* NaCrTeS$_4$ (P2/m, no. 10), -4.5% [010] uniaxial strain: SCAN total magnetic moment per atom 0.4 μB per atom
* LiCa$_2$ReO$_6$ (Fm$\bar{3}$m, no. 225): GGA-PBEsol bulk modulus B 111 GPa
* BaSiN$_2$ (Cmce, no. 64), +2% [010] uniaxial strain: PET-OMAD-S (machine-learned potential) volume per atom 15 Å^3/atom [experiment: unstrained BaSiN2 (Cmce): volume 15.09 Å³/atom (150 K, diffraction)]
* Pt$_3$S$_4$ (Fd$\bar{3}$m, no. 227): GGA-PBEsol density 9.655 g cm⁻³, ⟨d$_{NN}$⟩ 2.340 Å, cell parameter a 9.938 Å, average first-shell bond length around the Pt site 2.374 Å
* SiGe2Sb4 (P21/m): r²SCAN density 4.725 g cm⁻³, ⟨d$_{NN}$⟩ 2.669 Å, cell parameter a 11.07 Å, b-axis length 4.134 Å, c-axis length 11.16 Å, β angle of the conventional unit cell 114.7 deg
* CdHgSTe (P3m1, no. 156), (0001) in-plane biaxial strain of -1.5%: SevenNet-l3i5 (machine-learned potential) E$_{strained}$ − E$_{unstrained}$ 2.790 meV atom⁻¹, average in-plane stress (tensile positive) -0.955 GPa
* FeMoPAs (P3m1): GGA-PBEsol electronic DOS g(E$_F$) 0.654 states/eV per atom, avg. Fermi velocity v$_F$ 2.830 10⁵ m/s
* otavite (cadmium carbonate) (R$\bar{3}$c, no. 167): GGA-PBE minimum optical phonon frequency ω$_{min}$ at the Γ point (imaginary modes negative) 94.58 cm-1, average ε$_∞$ 3.322, zero-frequency electronic refractive index (directional average) 1.823, birefringence Δn (n$_e$ − n$_o$) -0.254 [experiment: refractive index 1.607 (calcite type, at 589 nm, along c)]
* In$_2$GaAlSbAs$_3$ (Pmm2, no. 25), -1% [010] uniaxial strain: GGA-PBEsol volume per atom 27 Å^3/atom
* CrMoN$_2$ (P$\bar{3}$m1, no. 164), (0001) in-plane biaxial strain of +2.4%, no out-of-plane cell relaxation: WC (remark: doubtful) density of states N(E) averaged over approximately E$_F$ ± 0.2 eV 0.735 states/eV per atom, avg. Fermi velocity v$_F$ 4.037 10⁵ m/s
* rock-salt CrN (Fm-3m): r2SCAN+rVV10 (remark: not the ground state; doubtful) polycrystalline shear modulus in the Voigt-Reuss-Hill approximation 189.2 GPa, Young's modulus (Voigt–Reuss–Hill average) 456.0 GPa, stiffness matrix element C11 546.9 GPa, stiffness matrix element C12 113.2 GPa, stiffness matrix element C44 172.7 GPa, ν (Hill average) 0.205 [experiment: Young's modulus 400 GPa (B1-NaCl); CrN (Fm-3m): C11 540 GPa (film, X-ray diffraction strain analysis of a polycrystalline coating), Poisson's ratio 0.22 (film)]
* La$_2$RuAlO$_6$ (I4/m, no. 87), (001) in-plane biaxial strain of -0.5%: DFT-LDA density of states N(E) averaged over approximately E$_F$ ± 0.2 eV 0.464 states/eV per atom, spin polarization around the Fermi energy -69.71 %, maximum local spin moment 0.692 μ_B
* monoclinic barium bismuthate (C2/m, no. 12), +3.38% [100]/[010] shear strain: GGA-PBE E$_{strained}$ − E$_{unstrained}$ 2.247 meV atom⁻¹, shear component of the stress tensor 1.236 GPa
* InLiO (P4/mmm, no. 123), (110) in-plane biaxial strain of +3%: WC density of states N(E) averaged over approximately E$_F$ ± 0.2 eV 0.165 states/eV per atom, avg. Fermi velocity v$_F$ 7.169 10⁵ m/s
* InGa2P3 (I-4m2), +0.75% biaxial strain in the (110) plane: HSE06@PBE calculated electronic band gap 2.0 eV
* marcasite-type ruthenium diantimonide (Pnnm, no. 58), (001) in-plane biaxial strain of -2.4%: GGA-PBE cell parameter a 5.874 Å, b-axis length 6.581 Å, c-axis length 3.272 Å, density 9.047 g cm⁻³, ⟨d$_{NN}$⟩ 2.592 Å, shortest Ru–neighbor distance in the first coordination shell 2.592 Å [experiment: RuSb2 (Pnnm): a = 5.951, b = 6.674, c = 3.179 Å (X-ray diffraction, on the paper's own axes); unstrained RuSb2 (loellingite, Pnnm): density 9.063 g/cm³ (298 K)]